{"formula": "ScIn3N4", "sg": "P-43m, no. 215", "case": "on the lattice of Y3ScN4", "xc": "GGA-PBE", "remark": "doubtful", "ε∞ (isotropic average)": 8.851}
{"formula": "tetragonal ZrOS", "sg": "P4/nmm", "case": "+2% biaxial strain in the (001) plane, other dimensions held", "xc": "LDA", "remark": "doubtful", "ε∞ (isotropic average)": 10.50, "mean long-wavelength refractive index": 3.241}
{"formula": "TiZrPb2O6", "sg": "Amm2, no. 38", "xc": "GGA-PBEsol", "ε∞ (isotropic average)": 6.511, "experimental value": "PbZr0.5Ti0.5O3 (perovskite, P4mm): electronic permittivity = 5.64 (film, spectroscopic ellipsometry)"}
{"formula": "rutile GeO2", "sg": "P4_2/mnm, no. 136", "case": "+2.4% biaxial strain in the (001) plane, other dimensions held", "xc": "GGA-PBEsol", "remark": "doubtful", "ε∞ (isotropic average)": 4.635, "mean long-wavelength refractive index": 2.153, "experimental value": "unstrained GeO2 (P42/mnm): electronic permittivity = 4.4 (along c); unstrained GeO2 (tetragonal, rutile, P42/mnm): refractive index = 2.05"}